Calculated properties

Measurements on LiCl (Fm-3m) find a volume of 17.00 Å³/atom (diffraction). According to HSEsol+SOC, hexagonal LiCl (lithium chloride) (space group No. 194) has a volume of 19 Å³ per atom.
According to r2SCAN, hexagonal CuLuO2 (space group No. 194) has a volume of 14 Å³ per atom.